Simulation summary

Formula	Space group	System	Functional	Remark	Result	lab value
AlO4Ta	P-4m2	pressure: 4 GPa	DFT-PBE	-	computed smallest direct gap 3.042 eV	-
MgO2Zn	R-3m	under biaxial strain of +0.8% in the (0001) plane	MACE-MPA-0 (machine-learned potential)	without LO-TO splitting	maximum zone-center phonon frequency (no LO-TO splitting) 505 cm-1	-
GeS2Sn	P4/mmm	-	PET-OMat-S (machine-learned potential)	without LO-TO splitting	maximum zone-center phonon frequency (no LO-TO splitting) 148 cm-1	-
Hf2KLaO6	Amm2	-	DFT-PBEsol	-	computed band gap 3.48 eV	-
CdCu2Se4Si	I-4	-	DFT-PBEsol	-	computed band gap 0.43 eV	-
wurtzite InSb	P63mc	-	SevenNet-l3i5 (machine-learned potential)	-	G_VRH 11.30 GPa; Hill Young's modulus E_H 30.72 GPa; C11 53.51 GPa; C12 31.61 GPa; C13 25.79 GPa; C33 55.22 GPa	InSb (F-43m): shear modulus 22.1 GPa (isotropic average of measured elastic constants); InSb (zincblende, F-43m): Young's modulus 61.9 GPa (isotropic polycrystal average)
CdSb2Ti	R3m	-	DFT-PBEsol	-	cell length a 4.462 Å; c-axis lattice parameter 17.67 Å; density 6.601 g/cc; mean nearest-neighbour (NN) spacing 2.742 Å	-
O8Si3Sn	Immm	-	SevenNet-0 (machine-learned potential)	-	cell volume per atom 9.2 Å3/atom	-
B16Ba2C2Gd	P4/mmm	-	PBE+U	-	largest atomic spin magnetic moment 6.940 μB	-
Cu2PdSn	P-6m2	-	DFT (LDA)	-	cell volume per atom 15.9 Å3/atom	-
Bi2FeO6Ru	R3	-	DFT (r2SCAN)	doubtful: it includes the strain energy of another functional's geometry	formation energy from the elements -1.27 eV/atom	-
Ge3Si3N8	C2	+4.5% shear strain between [010] and [001]	HSE06@PBE	-	computed band gap 4.50 eV	-
B2 MnNi	-	-	DFT-PBEsol	-	formation energy from the elements 0.03 eV/atom	-
GeSi3C6	Cm	-2.4% biaxial strain in the (010) plane	optB88-vdW	-	density of electronic states g(E) within roughly 0.2 eV on either side of the Fermi level 0.072 states/eV per atom	-
W2MoS6	-	sheet, +0.5% biaxial strain in its plane	DFT-PBEsol	-	ionization potential (IP) 5.84 eV	-
AlBi2O6Ru	C2/m	pressure: 3 GPa	DFT-PBEsol	-	cell volume per atom 11.4 Å3/atom	-
C2SiTi	P63mc	-	DFT (r2SCAN)	-	computed smallest direct gap 1.483 eV	-
TaS2	-	sheet, -0.75% biaxial strain in its plane	DFT-PBEsol	-	work function φ 5.92 eV	-
Ag2K3O2Rb3	P4mm	-	PBE+D4	doubtful: the gap is so narrow that the bands may be crossed or inverted	computed smallest direct gap 0.073 eV	-
NbSe2	-	sheet, +1.5% in-plane uniaxial strain perpendicular to the shortest lattice vector, other dimensions fixed	DFT-PBE	-	mean nearest-neighbour (NN) spacing 2.618 Å; out-of-plane distance between the outermost atoms 3.340 Å; minimum first-shell distance around Se 2.618 Å; first-shell Se bond distance (max.) 2.627 Å	-
SrCaTi2O6	P4/mmm	-	DFT (r2SCAN)	-	formation energy from the elements -3.42 eV/atom	-
Ni3AuCu2Sn2	Pm	+1.2% biaxial strain in the (001) plane	revPBE	-	cell volume per atom 15.1 Å3/atom	-
CoCuSi2As2	R3m	-	SevenNet-l3i5 (machine-learned potential)	-	cell volume per atom 15.2 Å3/atom	-
HfN	Fm-3m	on the lattice of TiN	DFT (r2SCAN)	-	density of electronic states g(E) within roughly 0.2 eV on either side of the Fermi level 0.234 states/eV per atom; mean Fermi velocity ⟨v_F⟩ 13.29 10⁵ m/s	-
Ge3Si2Sn	Cc	under biaxial strain of +0.75% in the (001) plane	HSE06@PBE	-	computed band gap 0.90 eV	-
AlGaN2	F-43m	-	DFT-PBEsol	doubtful: it includes the strain energy of another functional's geometry	formation energy from the elements -1.20 eV/atom	-
Pt2Co2SiSn3	Pm	-	DFT-PBEsol	-	computed band gap 0.00 eV	-
C3Hf2Ti	I4/mmm	-	optB86b-vdW	-	cell volume per atom 11.7 Å3/atom	-
As2InPSc2	P-6m2	-	DFT-PBEsol	-	cell volume per atom 26.3 Å3/atom	-
hcp Al	P63/mmc	-	PET-MAD-S 1.6 (machine-learned potential)	-	C44 17.25 GPa; Poisson's ratio from the Hill-averaged bulk and shear moduli 0.343; longitudinal sound velocity v_l (polycrystalline) 6.715 km s⁻¹; transverse acoustic velocity v_T in polycrystalline form 3.281 km s⁻¹; elastic-constant Debye temperature T_D 435.4 K	Al (Fm-3m): Poisson's ratio 0.33 (cast), longitudinal speed of sound 6374 m/s (isotropic, derived from tabulated elastic moduli), transverse speed of sound 3.08 km/s (polycrystal, 293 K); Al (phase not stated): Debye temperature 398 K (19 to 773 K, calorimetric, heat capacity Debye fit)
HgMg5O6	P2/m	-	HSE06@PBE	-	computed smallest direct gap 2.979 eV	-
Ge8Mo3Ti	Pm	-1% uniaxial deformation along [100]	DFT-PBEsol	-	cell volume per atom 15.6 Å3/atom	-